First-principles data

* LiYMn3O8 [Cm]: derived from a Pourbaix diagram (r²SCAN+U, with tabulated energies of ions and oxides) largest driving force per Mn atom to decompose in water at pH 14 from 0.6 to 1.5 V 0.64 eV